{"compound": "ScTaO4", "space_group": "P21", "method": "MACE-MPA-0 (machine-learned potential)", "remark": "without LO-TO splitting", "highest Γ-point phonon frequency [cm-1]": 792}
{"compound": "Co-Cu-Al compound CoCuAl₂", "space_group": "No. 99", "method": "MACE-MPA-0 (machine-learned potential)", "remark": "without LO-TO splitting", "highest Γ-point phonon frequency [cm-1]": 319}
{"compound": "zirconium titanium oxide ZrTi₃O₈", "space_group": "No. 8", "system": "ε_biax = +0.8% in the (100) plane", "method": "GFN1-xTB (tight binding)", "directionally averaged hole effective mass (harmonic mean) [m0]": 3.345, "total energy per atom referenced to zero strain [meV/atom]": 0.767, "mean in-plane stress σ_∥ (positive = tensile) [GPa]": 1.343}
{"compound": "CsGeI₂Br", "space_group": "No. 47", "method": "GLLB-SC", "m_e* [m0]": 0.25}
{"compound": "MnSbO₃", "space_group": "No. 160", "method": "RPBE", "electronic DOS in a window of about ±0.2 eV centered on the Fermi energy [states/eV per atom]": 0.140, "spin polarization around the Fermi energy [%]": 100, "largest on-site spin moment [μB]": 3.705}
{"compound": "Ta-Nb-Mo-Al compound TaNb₅Mo₆Al₄", "space_group": "No. 5", "method": "r²SCAN", "minimum first-shell distance around Ta [angstrom]": 2.552, "longest center-to-vertex distance in the Ta coordination polyhedron [angstrom]": 3.137}
{"compound": "Rb2VCS", "space_group": "P-6m2", "method": "PBEsol", "magnetic moment [μB per atom]": 0.3}
{"compound": "Bi2Te2Se", "system": "sheet, +1.5% biaxial strain in its plane", "method": "PBE+rVV10L", "ionization energy [eV]": 5.6}
{"compound": "cesium potassium zinc selenide CsKZnSe₂", "space_group": "No. 115", "method": "PBEsol", "K_0 [GPa]": 28}
{"compound": "cubic perovskite PbZrO₃", "method": "HSEsol", "calculated minimum direct band gap [eV]": 3.389}
{"compound": "mercury zinc bromide HgZnBr₄", "system": "2D form", "method": "HSEsol", "ionization energy [eV]": 7.6}
{"compound": "Cd2Sn2S3Te", "space_group": "Pmmm", "system": "at 4 GPa", "method": "revPBE+SOC", "electronic DOS in a window of about ±0.2 eV centered on the Fermi energy [states/eV per atom]": 0.199}
{"compound": "K2BiCPO7", "space_group": "P21/m", "system": "+3% uniaxial strain along [100]", "method": "PBEsol", "m_e* [m0]": 1.11}
{"compound": "potassium zinc phosphide KZnP", "space_group": "No. 194", "method": "GW (G₀W₀@PBEsol)", "calculated minimum direct band gap [eV]": 1.450}
{"compound": "gallium aluminum antimonide Ga₃AlSb₄", "space_group": "No. 156", "method": "PBE", "lowest ω_opt(Γ) (< 0 if imaginary) [cm-1]": 35.23}
{"compound": "InGaPAs", "space_group": "No. 115", "system": "ε_biax = -1.2% in the (110) plane", "method": "HSE06@PBE", "calculated minimum direct band gap [eV]": 0.912}
{"compound": "CsCl-type RuSi", "space_group": "Pm-3m", "system": "+1.2% shear strain between [001] and [110]", "method": "PBE", "lowest ω_opt(Γ) (< 0 if imaginary) [cm-1]": 205.4}
{"compound": "half-Heusler TiNiSi", "method": "PBEsol", "K_0 [GPa]": 170}
{"compound": "iridium platinum nickel silicide IrPtNi₂Si₄", "space_group": "No. 6", "system": "ε_biax = -2.4% in the (100) plane", "method": "PBEsol", "electronic DOS in a window of about ±0.2 eV centered on the Fermi energy [states/eV per atom]": 0.258, "total energy per atom referenced to zero strain [meV/atom]": 15.95, "mean in-plane stress σ_∥ (positive = tensile) [GPa]": -7.949}
{"compound": "niobium antimonide NbSb₂", "space_group": "No. 12", "method": "r²SCAN", "electronic DOS in a window of about ±0.4 eV centered on the Fermi energy [states/eV per atom]": 0.211}
{"compound": "WSSe", "system": "sheet", "method": "PBEsol", "remark": "doubtful", "ionization energy [eV]": 5.1}
{"compound": "Co₂SiO₄", "space_group": "No. 227", "system": "uniaxial strain ε = -1% along [001]", "lab value": "unstrained Co2SiO4 (Pnma): volume = 10.62 Å³/atom (diffraction)", "method": "PBE", "volume [A^3/atom]": 10}
{"compound": "2H delafossite CuAlO₂", "system": "ε_biax = +1% in the (0001) plane", "method": "SCAN", "calculated minimum direct band gap [eV]": 2.862}
{"compound": "A15 V₃Ga", "method": "SevenNet-0 (machine-learned potential)", "volume [A^3/atom]": 14}